Simulation summary

At the HSE level, the (001) facet of Sc3BiTe2 (I4/mmm) (film thickness 8.8 Å) shows a calculated E_gap of 0.00 eV.

At the evGW0@r2SCAN level, CuAg3Hg2Si2S8 (P1) shows a calculated E_gap of 1.34 eV.

At the HSE level, the (110) facet of NbCu2Zn3 (P4/mmm) (film thickness 4.0 Å) shows a calculated E_gap of 0.00 eV.

At the GW (G₀W₀@r2SCAN) level, H3CdSBr3 (P1) shows a calculated E_gap of 4.58 eV.

According to vdW-DF2, the (100) facet of Ti2IrO5 (C2/m) (film thickness 9.6 Å) has a calculated E_gap of 0.00 eV.

At the HSE level, the (010) facet of Nb2IrPdSi2 (Pmc2_1) (film thickness 7.3 Å) shows a calculated E_gap of 0.00 eV.

In experiments on bulk Nb0.875Ti0.125 (alloy, Im-3m), the band gap is 0 eV (a metal, no gap). According to r²SCAN, the (100) facet of TiNb7 (I4/mmm) (film thickness 6.9 Å) has a calculated E_gap of 0.00 eV.

According to TASK, the (110) facet of MgNbRuAl (F-43m) (film thickness 8.8 Å) has a calculated E_gap of 0.00 eV.

According to HSE, the (100) facet of Cd4ZnS4Te (Imm2) (film thickness 8.3 Å) has a calculated E_gap of 1.76 eV.

According to HSE, the (001) facet of LaPd4Ge2 (P4_2/mnm) (film thickness 5.9 Å) has a calculated E_gap of 0.00 eV.

According to HSE, the (100) facet of Ag2Sn (I4/mmm) (film thickness 9.1 Å) has a calculated E_gap of 0.00 eV.

At the HSE level, CaPtSi (P2_13) shows a calculated E_gap of 0.00 eV.

According to PBEsol+DMFT, Sc2FeSi2 (C2/m) has a calculated E_gap of 0.00 eV.

According to sX-LDA, the (100) facet of Pt4ZnAl3 (I4/mmm) (film thickness 10.0 Å) has a calculated E_gap of 0.00 eV.

According to HSEsol, the (010) facet of Sc3In2Se6 (C2/m) (film thickness 5.8 Å) has a calculated E_gap of 0.00 eV.

According to DD-PBE0, ordered In0.75Al0.25As (Fmm2) has a calculated E_gap of 0.69 eV.

At the sX-LDA level, the (11-20) facet of InAu2Sb (P-6m2) (film thickness 4.3 Å) shows a calculated E_gap of 0.00 eV.

At the HSEsol+SOC level, Sr2BeP2 (Cmc2_1) (remark: doubtful) shows a calculated E_gap of 0.25 eV.

At the vdW-DF3-opt2 level, the (001) surface of Sc6FeZn5 (Immm) (20.6 Å film) shows a calculated E_gap of 0.00 eV.

At the HSE level, the (100) surface of Au6AgIn2 (P42/mnm) (8.9 Å film) shows a calculated E_gap of 0.00 eV.

According to r2SCAN+rVV10, Co3PtAl4 (R3) has a calculated E_gap of 0.00 eV.

At the HSE level, CaHfBr6 (Pmma) shows a calculated E_gap of 2.10 eV.

As measured, bulk PbHfO3 (perovskite, Pbam) has a band gap of 3.4 eV (optical measurement). At the HSEsol level, the (010) surface of PbHfO3 (P21/m) (10.3 Å film) shows a calculated E_gap of 3.71 eV.

According to GGA-PBEsol, the (101) facet of BaScAs (P4/nmm) (film thickness 11.9 Å) has a calculated E_gap of 0.00 eV.

In the lab, bulk MnF2 (phase not stated) shows a band gap of 9.9 eV (polymorph uncertain). At the HSEsol level, the (001) facet of cotunnite-type MnF2 (Pnma) (film thickness 13.7 Å) (remark: not the ground state; doubtful: the cells may differ in a second way, such as a distortion that only some of them made, so their differences needn't come from the stated change) shows a calculated E_gap of 4.17 eV.

At the AM05 level, Zn2SnSiN4 (Pmn2_1) shows a calculated E_gap of 1.36 eV.

At the PBEsol+DMFT level, the (100) facet of Sc2Mn2Ga2C (C2/m) (film thickness 8.7 Å) shows a calculated E_gap of 0.00 eV.

According to HSE03, MgPb2S2Se (P3m1) has a calculated E_gap of 0.84 eV.

At the rev-vdW-DF2 level, ScCuAlSn (Pmmm) shows a calculated E_gap of 0.00 eV.

At the HSE level, the (11-20) facet of Ca2Mg2Cu (R-3m) (film thickness 10.4 Å) shows a calculated E_gap of 0.00 eV.

At the GGA-PBEsol level, ZrPdSn (Pnma) shows a calculated E_gap of 0.00 eV.

Measurements on YTaN2O (alloy, Pnma) find a band gap of 2.1 eV (diffuse reflectance). According to r2SCAN+D3(BJ)-ATM, YTaN2O (Pnma) has a calculated E_gap of 1.47 eV.